* monoclinic ZnSr2GeN (space group No. 11): HSE06 hybrid DFT average DOS within approximately ±0.2 eV of the Fermi level 0.429 states/eV per atom
* kurgantaite (CaSrH2B5O10Cl): HSE06 hybrid DFT theoretical max. energy gap near EF 7.069 eV, theoretical energy gap between occupied and unoccupied states 7.069 eV
* Li4Al3GaSe8 (space group I-4m2): DFT-LDA (remark: doubtful: it includes the strain energy of another functional's geometry) E_form -1.01 eV atom⁻¹
* tetragonal Ba3SiO5 (space group No. 140), sodium replacing barium (10-fold site), 1 in 12: HSEsol (remark: doubtful: the run may have ended in a false, metastable or unconverged electronic or spin state) theoretical max. energy gap near EF 4.657 eV, theoretical energy gap between occupied and unoccupied states 0.000 eV, maximum site-projected spin moment 0.269 Bohr magnetons
* scheelite-type YAsO4: DFT (PBEsol) elastic stiffness constant C33 225.1 GPa, elastic stiffness constant C44 67.45 GPa, max. Γ phonon freq. (computed cell) 800.7 cm-1, VRH Poisson's ratio 0.298, aggregate compressional wave velocity VP 6.830 km s⁻¹, transverse wave speed cT in a polycrystalline solid 3.666 km s⁻¹
* orthorhombic Al2AgMgSr(010) surface (space group No. 44), 4.5 Å film: HSE06 hybrid DFT work function φ 2.99 eV
* SnZrHfSe6, bismuth replacing zirconium in a sheet, 1 in 4: r2SCAN meta-GGA work function φ 6.28 eV
* Al2Mg3Si3O12 garnet, neutral oxygen-site vacancy, 80-atom cell, from the pure elements: DFT (PBEsol) E_f 5.91 eV
* rhombohedral Cu3NiMg2 (space group No. 166), calcium replacing magnesium, 1 in 8: vdW-DF-cx average DOS within approximately ±0.4 eV of the Fermi level 0.395 states/eV per atom
* La8SbP3Te4 (space group R-3m), neutral La vacancy (next to 2 P, 1 Sb and 3 Te), 32-atom cell, from the pure elements: MACE-MPA-0 (machine-learned potential) E_f 2.92 eV
* PbCa2Br6, chlorine replacing bromine (next to 1 Ca and 2 Pb) in a sheet, 1 in 18: r2SCAN+rVV10 (remark: doubtful: it includes the strain energy of another functional's geometry) substitution energy -0.29 eV
* Y3Pd2Zn (space group P-3m1), (10-10) surface, 12.8 Å film: PET-MAD-S 1.6 (machine-learned potential) surface energy σ 1.22 J/m^2
* rhombohedral BiSnAg(11-20) surface (space group No. 166), 9.0 Å film: r2SCAN meta-GGA average DOS within approximately ±0.2 eV of the Fermi level 0.421 states/eV per atom
* tetragonal VLa2AsO8 (space group No. 119): r2SCAN meta-GGA average volume per atom 15.1 Å³/atom
* monoclinic CsH4MnO2F4 (space group No. 15), neutral hydrogen-site vacancy (site 2 of 2), 24-atom cell: r2SCAN meta-GGA total spin magnetic moment of the cell 7 Bohr magnetons, maximum site-projected spin moment 3.670 Bohr magnetons
* In5Al2P5Sb2 (space group R3m), As substituting for P (site 3 of 5), 20% As: HSE06 hybrid DFT theoretical max. energy gap near EF 0.234 eV, theoretical energy gap between occupied and unoccupied states 0.234 eV
* AgAlO2 (space group P63/mmc), Fe substituting for Ag, 1 in 8: DD-r2SCANH theoretical max. energy gap near EF 0.814 eV, total spin magnetic moment of the cell 3 Bohr magnetons, maximum site-projected spin moment 3.199 Bohr magnetons; vs experiment: undoped AgAlO2 (Pna21): band gap 2.83 eV
* monoclinic TiZrI4 (space group No. 8): MACE-MPA-0+D3(BJ) (machine-learned potential) E_form -1.12 eV atom⁻¹
* tetragonal AuZr4As(101) surface (space group No. 124), 6.3 Å film: DFT (PBEsol) work function φ 3.66 eV
* monoclinic AlGa6P2As5 (space group No. 8), germanium replacing gallium (site 6 of 6), 1 in 12: r2SCAN+D3(BJ) theoretical max. energy gap near EF 1.148 eV, theoretical energy gap between occupied and unoccupied states 0.000 eV
* monoclinic Rh3Ir4Fe(010) surface (space group No. 12), 6.7 Å film: r2SCAN meta-GGA surface energy σ 2.80 J/m^2
* Nb3MoN4 (space group P-6m2), neutral N vacancy (next to 3 Mo and 3 Nb), 32-atom cell, from the pure elements: DFT (PBEsol) E_f 1.35 eV
* monoclinic Mo3W3TaN7 (space group No. 8), neutral molybdenum-site vacancy (site 3 of 3), 42-atom cell, from the pure elements: r2SCAN+D3(BJ)-ATM E_f -1.50 eV
* hexagonal Ga2VZr6(10-10) surface (space group No. 189), 13.0 Å film: HSE06 hybrid DFT work function φ 3.57 eV